Computed values

Crystal, Space group, System, Method, Remark, Result, experiment
In2PdSc, "Cmcm, orthorhombic", "(001) face, 7.3 Å film", DFT-LDA, doubtful: it includes the strain energy of another functional's geometry, surface formation energy 1.6 J m-2, -
skippenite (Bi2Se2Te), R-3m, "S substituting for Se, 1 in 14", HSE06+D3(BJ), -, calculated maximum gap around the Fermi energy 1.191 eV; calculated E_gap (HOMO-LUMO) 1.191 eV, "undoped Bi2Se2Te (alloy, R-3m): band gap 0.25 eV (ARPES at 10-80 K)"
CN6Ti7, "C2/m, monoclinic", "neutral titanium vacancy (V(Ti)) (site 4 of 4), 42-atom cell", DFT (r2SCAN), -, mean density of states in a window of roughly ±0.4 eV centred on EF 0.330 states/eV per atom, -
AsCuO4, "I-4, tetragonal", "gold dopant on a copper site (Au(Cu)), 1 in 4", r2SCAN+D3(BJ)-ATM, -, energy of substitution 0.9 eV, -
BaCoO2, "P3_121, trigonal", -, hybrid DFT (HSE06), -, maximum site-projected spin moment 2.553 μ_B, -
Ta4AlGe, I422, "neutral Ta vacancy, 24-atom cell", hybrid DFT (HSE06), -, mean density of states in a window of roughly ±0.4 eV centred on EF 0.432 states/eV per atom, -
CoCu3Se4, "P-43m, cubic", -, TM, doubtful: it includes the strain energy of another functional's geometry, formation enthalpy -0.1 eV per atom, -
Ag2BiO3, Pnn2, "Br substituting for O (site 1 of 3), 1 in 12", r2SCAN+D3(BJ)-ATM, -, energy of substitution 0.3 eV, -